Calculated properties

NbScO4 in #7; HSE06; calculated band gap 4.09 eV; vs measured: NbScO4 (monoclinic wolframite-type, P2/c): band gap = 4.8 eV (powder, UV-vis diffuse reflectance)
PdSeS in #29, (100) face, slab thickness = 8.5 Å; PBEsol; surface energy 0.69 J/m2
PdPtSi in #12, In_{Pd} center, substituted fraction x = 1/8; PBE (remark: doubtful: it includes the strain energy of another functional's geometry); substitution energy 2.36 eV
PtSnS2Se2 in #10; PBE+D3(BJ) (remark: doubtful: the gap is so narrow that the bands may be inverted); mean electron mass 0.62 m_e
ZrO2, (010) thin film, ~8 Å thick, outermost Zr replaced by Hf; HSE06@PBE; ionization energy 5.09 eV
NiTiSi4 in #123; r2SCAN; energy of formation -0.36 eV/atom
WTaTe4 in #187, Nb_{W} center, substituted fraction x = 1/4; rev-vdW-DF2 (remark: doubtful); density of states within about 0.4 eV of the Fermi level 0.491 states/eV per atom
thiospinel Sc2FeS4; PBEsol (remark: doubtful); density of states within about 0.4 eV of the Fermi level 0.477 states/eV per atom; spin polarisation near the Fermi level -96.31 %
ZnSiN2 in #156; PBEsol (remark: without LO-TO splitting); top optical phonon 1005 cm-1
In6ZrSr in #123, Al_{In} center (next to 8 In, 2 Sr and 2 Zr), doped with 4.17% aluminum; PBE; density of states within about 0.4 eV of the Fermi level 0.500 states/eV per atom
Zr5HfN6 in #10, V_{N}× center (site 4 of 4), 24 atoms/cell; PBEsol; mean outward shift of the defect site's first shell of neighbours 0.053 Å; largest shift of a host atom 0.054 Å
α-cristobalite SiO2; r²SCAN+D4 (remark: doubtful: it includes the strain energy of another functional's geometry); energy of formation -3.07 eV/atom; vs measured: formation enthalpy = -906.9 kJ/mol (α-cristobalite, 298 K)